Simulation summary

crystal, space group, system, functional, remark, top zone-centre optical mode [1/cm], expt.
wurtzite GaSb, P63mc, -, MACE-MPA-0+D3(BJ) (machine-learned potential), without LO-TO splitting, 214, "GaSb (F-43m): highest zone-centre phonon = 226 cm⁻¹ (by Raman scattering, on a bulk sample)"
AgO (silver monoxide), P4₂/mmc, "(001)-plane biaxial strain: +1.5%, cell clamped out of plane", r2SCAN meta-GGA, without LO-TO splitting, 446, -
beta-trilithium phosphate, -, -, r2SCAN meta-GGA, without LO-TO splitting, 1055, "highest zone-centre phonon = 1093 cm⁻¹ (powder, infrared absorption)"
SrZrN₂ (strontium zirconium nitride), R3̄m, "biaxial ε∥ = -2.4%, (0001) plane", DFT-LDA, without LO-TO splitting, 629, -